Computed values

DFT-LDA predicts that CdGeSe$_{2}$ [P4/mmm] has a density of states within about 0.2 eV of the Fermi level of 0.140 states/eV per atom.
r2SCAN+rVV10 predicts that Au2Tl2I3Br5 [P1] (+1.5% biaxial strain in the (001) plane) has a longest distance from Tl to its first shell of neighbours of 4.280 Å and a strain normal to the (001) plane of -1.101 %.
HSE06 hybrid DFT predicts that BeZnGe$_{2}$N$_{4}$ [I$\bar{4}$] (at a pressure of 1.5 GPa) has a computed smallest direct gap of 3.874 eV.
GGA-PBEsol predicts that Ca$_{2}$ZrO$_{4}$ (calcium zirconium oxide) [Pbam] has a static dielectric constant of 19.
BEEF-vdW gives V$_{4}$InGaC$_{2}$ (vanadium indium gallium carbide) [P$\bar{6}$m2] a formation energy of -0.4 eV per atom.
HSE06 hybrid DFT gives TiIrCoAl intermetallic [F$\bar{4}$3m] (remark: without LO-TO splitting) a highest zone-center phonon frequency of 324 cm⁻¹.
GGA-PBEsol gives Y$_{2}$ZnCo$_{3}$ intermetallic [R$\bar{3}$m] a lowest optical phonon at the zone centre (negative if imaginary) of 96.08 cm⁻¹.
OFR2 gives HP-bismuth oxide [P31c] a volume of 16 Å³ per atom. As measured, Bi2O3 (P-421c) has a volume of 16.88 Å³/atom (diffraction).
r2SCAN meta-GGA predicts that TaNbPt$_{2}$Pd$_{8}$ intermetallic [C2/m] (uniaxially strained by +4.5% along [100]) has a longest distance from Pt to its first shell of neighbours of 2.840 Å and a mean transverse strain of -1.552 %.
HSE06 hybrid DFT gives YTlSe$_{2}$ (yttrium thallium selenide) [R$\bar{3}$m] a computed band gap of 1.8 eV.
HSE06 hybrid DFT gives Ta$_{3}$W$_{2}$Mo intermetallic [P2/m] (remark: without LO-TO splitting) a highest zone-center phonon frequency of 231 cm⁻¹.
HSE06 hybrid DFT predicts that WTiZrSnS$_{8}$ [P$\bar{1}$] has a density of states within about 0.4 eV of the Fermi level of 0.244 states/eV per atom.